DFT results

Crystal, Space group, Method, Worst-case fractional loss of atoms except O and H by dissolution or volatilisation at pH 7 for potentials from −0.7 to 0.7 V [%], "Volume of oxygen-bearing solid products relative to the original volume at the maximum Pourbaix decomposition energy (pH 7, −0.7 to 0.7 V)", Largest thermodynamic driving force for aqueous decomposition at pH 7 over the −0.7 to 0.7 V potential window [eV/atom]
Bi4OSe2, R-3m, "a Pourbaix diagram (r2SCAN+rVV10, with tabulated energies of ions and oxides)", 67, 0.0, 0.84
BiSe, No. 58, "a Pourbaix diagram (r2SCAN+rVV10, with tabulated energies of ions and oxides)", 50, 0.0, 0.78
La4Ag6O4Se5, No. 139, "a Pourbaix diagram (r2SCAN, with tabulated energies of ions and oxides)", 60, 0.0, 0.36
KBiSe2, No. 166, "a Pourbaix diagram (r2SCAN+rVV10, with tabulated energies of ions and oxides)", 75, 0.0, 0.62
Cs2Cd3Se4, No. 72, "a Pourbaix diagram (r2SCAN+rVV10, with tabulated energies of ions and oxides)", 100, 0.0, 0.60
Tl2Cd3Se4, No. 15, "a Pourbaix diagram (r2SCAN+rVV10, with tabulated energies of ions and oxides)", 100, 0.0, 0.45
La3Au3Bi4, No. 220, "a Pourbaix diagram (r2SCAN+rVV10, with tabulated energies of ions and oxides)", 70, 0.0, 1.94
Tl2Hg5Te6, C2/c, "a Pourbaix diagram (r2SCAN, with tabulated energies of ions and oxides)", 62, 0.0, 0.41
orthorhombic Sb2Se3, No. 62, "a Pourbaix diagram (r2SCAN+D4, with tabulated energies of ions and oxides)", 100, 0.0, 1.10
Cd3ZnTe2Se2, No. 4, "a Pourbaix diagram (r2SCAN, with tabulated energies of ions and oxides)", 58, 0.6, 0.61
KPd2Te3, R-3m, "a Pourbaix diagram (r2SCAN, with tabulated energies of ions and oxides)", 60, 0.0, 0.46
Bi2Te3, C2/m, "a Pourbaix diagram (r2SCAN+rVV10, with tabulated energies of ions and oxides)", 60, 0.7, 0.95